Calculated properties

Crystal	Space group	Case	Method	Remark	Result	experiment
monoclinic ordered Sc0.6In0.4N	C2/m	-	PET-OMat-S (machine-learned potential)	-	isotropic shear modulus μ (Hill approximation) 107.5 GPa; VRH-averaged elastic modulus E 268.6 GPa	-
rhombohedral ordered Mg0.5Zn0.5Te	R3m	-	MACE-MPA-0+D3(BJ) (machine-learned potential)	-	cell volume per atom 30.9 Å³ per atom	-
monoclinic MgCdSe2O8	C2/m	-	MACE-MPA-0 (machine-learned potential)	-	bulk modulus 53 GPa	-
rhombohedral AlBAs2	R3m	sulfur replacing arsenic (next to 1 B), 1 in every 14 substituted	LDA	-	length of lattice vector a 3.606 Å; c-axis length 18.52 Å; average nearest-neighbor distance at the doped site 1.986 Å; relative change in volume per atom -1.949 %	-
orthorhombic Na3HfF8	Cmcm	neutral hydrogen interstitial defect, 24-atom simulation cell	rSCAN	-	theoretical largest gap near EF 5.371 eV; theoretical occupied-unoccupied gap 2.045 eV	-
trigonal InAl5As6	P3m1	neutral antisite indium on the aluminum sublattice (site 4 of 5), vs. pure elements, 48 atoms/cell	PBE	doubtful: it includes the strain energy of another functional's geometry	E_f 0.68 eV	-
monoclinic HfSnS2Se2	P2/m	freestanding sheet, 3 ML	PBE+D3(BJ)	-	electron work function 5.93 eV	-
monoclinic Si4N4SeO	Cm	neutral nitrogen vacancy defect (site 2 of 2), vs. pure elements, 30 atoms/cell	SevenNet-0+D3(BJ) (machine-learned potential)	-	E_f 4.13 eV	-
rutile titanium(IV) oxide	-	(001) surface plane, 5.9 Å thin film	PBE	-	ionisation energy 6.88 eV	ionisation energy 7.57 eV (single crystal, (001) face, UPS work function plus XPS valence-band edge)
Ti2NbVSi8	C222	-	LDA	doubtful: it includes the strain energy of another functional's geometry	E_f -0.61 eV atom⁻¹	-
anhydrite (anhydrous calcium sulfate)	-	-	PBEsol	-	theoretical direct band gap 6.582 eV	-
cubic NbC (niobium(IV) carbide)	F-43m	neutral carbon self-interstitial, 32-atom simulation cell	PBE	-	DOS within ~0.4 eV of EF 0.435 states/eV per atom	-
trigonal PtS2 (platinum disulphide)	P-3m1	freestanding sheet, 4 ML	HSE06	-	ionisation energy 5.75 eV	-
SnGeSeTe	R3m	(11-20) surface, 6.3 Å film	PBEsol	-	electron affinity χ 4.23 eV	-
monoclinic Zr2SnPtS8	C2/m	freestanding sheet, 1-layer-thick film	PBE+D3(BJ)	-	electron affinity χ 5.41 eV	-
monoclinic VSn2S3Se3	Cm	freestanding sheet, 2 ML	LDA	-	net spin moment 0.00 μ_B/atom	-
monoclinic In2AlGa3N6	Cm	-	PET-OMAD-S (machine-learned potential)	-	E_f -0.52 eV atom⁻¹	-
WMoTe4	Cm	sheet, 1 layer	HSE06@PBE	-	theoretical bandgap 1.64 eV	-
ScAl2BiO6	R3	-	SCAN	-	mh* (harmonic average over directions) 1.545 m₀; ΔH_mix relative to Sc3BiO6 (R3) and Al3BiO6 (R3) -42.40 meV atom⁻¹	-
WTiO4	I-4m2	(100) surface, 7.8 Å film	PBE	-	electron work function 3.84 eV	-
Ti4NbN5	C2/m	neutral Ti vacancy (site 1 of 2), 30-atom cell	PBEsol	-	DOS within ~0.4 eV of EF 0.370 states/eV per atom	-
monoclinic ordered Sn0.25Ge0.75Te	Cm	(010) surface plane, 4.2 Å thin film	MS2	doubtful: it includes the strain energy of another functional's geometry	surface energy per unit area 0.27 J m-2	-
monoclinic Co2CuAl	C2/c	-	r2SCAN	-	net spin moment 0.77 μ_B/atom	-
WMo3Se2Te6	P3m1	S substituting for Se (next to 3 W), 1 in 6	rev-vdW-DF2	-	energy of substitution -0.45 eV	-